DFT results

the Nb-Mo-Ni compound Nb<sub>2</sub>MoNi [P4/mmm] was studied in DFT (PBEsol), where its elastic modulus C<sub>13</sub> equals 144.3 GPa, its elastic modulus C<sub>33</sub> equals 329.4 GPa, its elastic modulus C<sub>44</sub> equals 49.95 GPa, its direction-averaged Drude plasma frequency equals 5.144 eV, its bare in-plane plasma frequency ω<sub>p</sub>,ab equals 4.999 eV and its ħω_p,c equals 5.422 eV.

Cd<sub>5</sub>SSe<sub>3</sub>Te [R3m] (under uniaxial strain of -1.2% in the [11-20] direction) was studied in PET-MAD-S 1.6 (machine-learned potential), where its energy difference ΔE with respect to the unstrained lattice equals 0.587 meV/atom and its uniaxial stress σ (positive in tension) equals -0.531 GPa.

Within HSE06 hybrid DFT, Ba<sub>4</sub>SbTe<sub>2</sub>Br [I4/mmm] is found to have a calculated bandgap of 1.23 eV.

In the lab, Sn3O4 (monoclinic, P21/c) shows a highest zone-centre phonon of 700 cm⁻¹ (film, 295 K, Raman). Sn3O4 [P21/c] (+2% uniaxial strain along [001]) was studied in DFT-LDA (remark: without LO-TO splitting), where its highest-frequency Γ mode without LO–TO splitting equals 692 cm-1.

Within vdW-DF-C09, AlNa<sub>3</sub>AsP [C2/m] is found to have an average volume per atom of 22.9 Å^3/atom.

the Sr-Pd-Zn-Ga compound SrPdZnGa<sub>2</sub> [I-4m2] was studied in r2SCAN meta-GGA, where its density equals 6.553 g cm⁻³, its mean distance to the closest neighbouring atom equals 2.709 angstrom, its unit-cell parameter a equals 4.502 angstrom, its c-axis length equals 9.972 angstrom and its average Pd-site bond length (4 nearest neighbors) equals 2.546 angstrom.

Experiment gives unstrained Cu2ZnSnS4 (I-4) a highest zone-centre phonon of 352 cm⁻¹ (single crystal, polarised Raman scattering). Within N12, copper zinc tin sulfide [I-42m] ([100] axis strained by +2.25%, remaining dimensions unchanged) (remark: without LO-TO splitting) is found to have a highest-frequency Γ mode without LO–TO splitting of 339 cm-1.

Zr<sub>2</sub>Pt<sub>2</sub>GaSb (zirconium platinum gallium antimonide) [I-42d] (under uniaxial strain of +2.4% in the [110] direction) was studied in DD-PBE0, where its calculated bandgap equals 1.19 eV.

Eu<sub>4</sub>SSe<sub>2</sub>Te [Cmmm] was studied in TASK, where its magnetization M equals 3.50 μ_B/atom.

MoHfS<sub>3</sub>Te [P3m1] (pressurized to 2 GPa) was studied in r2SCAN+D3(BJ), where its ΔV/V<sub>0</sub> equals -4.324 %.

Li<sub>3</sub>GaI<sub>4</sub> (lithium gallium iodide) [I4/mmm] was studied in HLE16, where its electron effective mass equals 0.36 mₑ.

Within PET-OMat-S (machine-learned potential), rock-salt barium monoxide (+1% (001) biaxial strain) is found to have a lowest optical phonon frequency at Γ (imaginary shown as negative) of 61.42 cm-1.

Within PET-OMat-S (machine-learned potential), wurtzite beryllium sulphide [P6<sub>3</sub>mc] (remark: without LO-TO splitting) is found to have a highest-frequency Γ mode without LO–TO splitting of 605 cm-1.

Al<sub>2</sub>Te<sub>5</sub> (aluminum telluride) [Cc] (fixed In<sub>2</sub>Te<sub>5</sub> cell) was studied in DD-RSH-CAM, where its calculated bandgap equals 1.39 eV.

Within r2SCAN meta-GGA, the Hf-Cr-In compound Hf<sub>2</sub>CrIn [P4/mmm] (under uniaxial strain of +0.8% in the [100] direction) is found to have a c-axis length of 6.839 angstrom, a density of 11.44 g cm⁻³, a mean distance to the closest neighbouring atom of 2.850 angstrom, a d<sub>min</sub>(Cr–first shell) of 2.781 angstrom, a largest Cr–ligand distance in the first coordination shell of 2.781 angstrom and a strain averaged over the two transverse directions of -0.277 %.

Zr<sub>2</sub>SnS<sub>3</sub>Se<sub>3</sub> [P3m1] was studied in rVV10, where its lowest optical phonon frequency at Γ (imaginary shown as negative) equals 20.11 cm-1.

Within r2SCAN+SOC, the Ba-Mg-Au compound BaMgAu<sub>2</sub> [R-3m] is found to have an average volume per atom of 26.8 Å^3/atom.

Within DFT (PBEsol), InAlGaB<sub>2</sub>N<sub>5</sub> [Cm] ((001) plane strained biaxially by -2.4%, remaining dimensions unchanged) is found to have an energy difference ΔE with respect to the unstrained lattice of 18.70 meV/atom and a mean biaxial stress (tension positive) of -14.01 GPa.

the V-Cr compound V<sub>2</sub>Cr<sub>3</sub> [I4/mmm] (-0.5% (110) biaxial strain) was studied in DFT-LDA, where its average volume per atom equals 11.4 Å^3/atom.

Within DFT (PBEsol), Pb<sub>3</sub>MgS<sub>4</sub> (lead magnesium sulfide) [R-3m] is found to have an average volume per atom of 23.6 Å^3/atom.

Li3Nb3FeOs2Sn3 [Imm2] was studied in mBEEF, where its alloy formation enthalpy from the F-43m parent compounds LiNbFeSn and LiNbOsSn equals 5.237 meV/atom.

Within HSEsol, hcp Ag [P63/mmc] (remark: without LO-TO splitting) is found to have a highest-frequency Γ mode without LO–TO splitting of 177 cm-1.

Within DFT (PBEsol), SrTiSb (strontium titanium antimonide) [I4/mmm] is found to have an average volume per atom of 26.7 Å^3/atom.

the Hg-Cu compound Hg<sub>7</sub>Cu [Fmmm] (fixed Ag<sub>7</sub>Cu cell) was studied in r2SCAN meta-GGA, where its mean distance to the closest neighbouring atom equals 2.747 angstrom and its average Hg-site bond length (12 nearest neighbors) equals 2.872 angstrom.

In the lab, Ni2CuAl (alloy, Pm-3m) shows a formation enthalpy of -155.6 kJ/mol (high-temperature direct reaction calorimetry). Within HSE06 hybrid DFT, the Ni-Cu-Al compound Ni<sub>2</sub>CuAl [Fm-3m] (remark: doubtful: it includes the strain energy of another functional's geometry) is found to have a formation enthalpy of -0.37 eV per atom.

Within HSE03, VRuGa [I4mm] is found to have a calculated bandgap of 0.00 eV.

Within PET-OMAD-S (machine-learned potential), Zr<sub>2</sub>As (zirconium arsenide) [I4/mmm] (under uniaxial strain of +2% in the [001] direction) is found to have an energy difference ΔE with respect to the unstrained lattice of 4.726 meV/atom and a uniaxial stress σ (positive in tension) of 3.938 GPa.

InPbSb (indium lead antimonide) [P3m1] was studied in HSE06 hybrid DFT, where its calculated bandgap equals 0.00 eV.

Within r2SCAN meta-GGA, the Nb-V-Ta compound NbVTa<sub>2</sub> [Fm-3m] (fixed NbVMo<sub>2</sub> cell) is found to have a mean distance to the closest neighbouring atom of 2.720 angstrom and an average Ta-site bond length (8 nearest neighbors) of 2.720 angstrom.

Within r2SCAN meta-GGA, BaRh<sub>2</sub>GaAs (barium rhodium gallium arsenide) [I4mm] (+0.5% (100) biaxial strain) is found to have a DOS near E<sub>F</sub> (about ±0.2 eV) of 0.264 states/eV per atom, an energy difference ΔE with respect to the unstrained lattice of 0.403 meV/atom and a mean biaxial stress (tension positive) of 0.587 GPa.

TiHfGe<sub>2</sub>Si<sub>2</sub> [C2] was studied in WC (remark: doubtful: it includes the strain energy of another functional's geometry), where its formation enthalpy equals -0.52 eV per atom.

Within DFT (PBEsol), Be<sub>4</sub>CdS<sub>5</sub> (beryllium cadmium sulfide) [I-4m2] is found to have an ε<sub>s</sub> of 8.4.